DFT results

tetragonal Pb2OF2 (P4_2/nmc, No. 137), Tl_Pb center
functional: the study of a defect (r²SCAN, against HSE06's band edges)
defect's formation energy in mid-gap, under the growth that favours it: 0.48 eV

tetragonal CaNi4Al2 (P4_2/mnm, No. 136)
functional: DFT-r2SCAN
formation energy: -0.3 eV per atom

tetragonal PtIn2(211) slab (I4/mcm, No. 140)
functional: DFT-PBE
work function: 4.0 eV

Co2PtCu (R-3m), (0001) surface
functional: DFT-r2SCAN
adsorption energy of C by r2SCAN: 3.44 eV
adsorption energy of CH3 by r2SCAN: 0.57 eV
adsorption energy of C less that of CH3 by r2SCAN: 2.86 eV

TiN: the TiN(001) surface with 1 O and 2 H added, and 1 Ti removed, structure fee52c
functional: our DFT code (PBEsol)
energy from the start: -0.66 eV

CaAuPb (Pmmn), (011) surface
functional: DFT-r2SCAN
work function: 3.6 eV

tetragonal Mn2Ni3Sb2 (P-4m2, No. 115)
functional: DFT-r2SCAN
density: 8.28 g/cm³
energy above competing phases: 80 meV/atom
cohesive energy: 3.90 eV/atom
states at Fermi level: 0.55 per eV per atom

orthorhombic ReAlSi (Cmcm, No. 63)
functional: DFT (LDA)
formation energy: -0.5 eV per atom

triclinic CsS2 (P1, No. 1)
functional: r²SCAN+rVV10
computed band gap: 1.6 eV

Si: silicon with 1 C, 1 O and 1 H added, in charge state −1, structure c2ef5d
functional: our DFT code (PBEsol)
energy from the start: -1.50 eV

monoclinic Ba2ThC6 (P2_1/c, No. 14)
functional: r²SCAN+rVV10
magnetic moment: 0.0 μB per atom

Cd3Sc2O6 (C2/m)
functional: DFT-r2SCAN
formation energy: -2.3 eV per atom

tetragonal ThOS(001) slab (P4/nmm, No. 129)
functional: DFT-r2SCAN
ionization energy: 6.7 eV

tetragonal Y5Pd2Sb (I4/mcm, No. 140), H_i center
functional: DFT-r2SCAN
binding energy of one added H atom: 1.07 eV
volume that one added H atom takes up: 0.7 Å³
change of the cell's net moment with one H atom added: 0.00 μB

tetragonal BaLa2BeO5 (I4/mcm, No. 140)
functional: DFT-r2SCAN
volume: 14 Å³ per atom
expt.: BaLa2BeO5 (P21/c): volume 14.01 Å³/atom (diffraction)

orthorhombic Pb2OSe (Pnma, No. 62)
functional: DFT-HSE06
computed least direct gap: 1.56 eV

Li2ZnO2 (P42/nmc)
functional: DFT-r2SCAN
density: 3.86 g/cm³
energy above competing phases: 43 meV/atom
cohesive energy: 3.88 eV/atom

hexagonal NaTc3Rh3P4(10-10) slab (P-6m2, No. 187)
functional: PET-MAD (on structures that it relaxed, not DFT)
barrier to splitting gaseous N2 by a learned potential, which relaxed the structures: 1.83 eV
barrier to splitting adsorbed N2 by a learned potential, which relaxed the structures: 2.68 eV

H|Ge2|Br at +1% strain with 25×10¹² electrons per cm²
functional: VASP (PBE, rigid bands)
Stark shift of the gap: -66 meV
gate voltage: 2.95 V
capacitance-equivalent thickness: 1.87 nm

tetragonal InPO4 (I4_1/amd, No. 141)
functional: DFT-r2SCAN
magnetic moment: 0.0 μB per atom

AcPaO4 (R-3m), (01-12) surface
functional: r²SCAN+rVV10
surface energy: 0.9 J/m²

rhombohedral SrNiF6 (R-3m, No. 166)
functional: r²SCAN+U
magnetic moment: 0.0 μB per atom

ilmenite-type MgSnO3(0001) slab (R-3, No. 148), against: InP
functional: r²SCAN+rVV10
ionisation energy by the slab's functional: 6.20 eV
electron affinity by the slab's functional: 2.66 eV

rhombohedral Pb2ZnTeO6 (R-3, No. 148)
functional: DFT-r2SCAN
volume: 13 Å³ per atom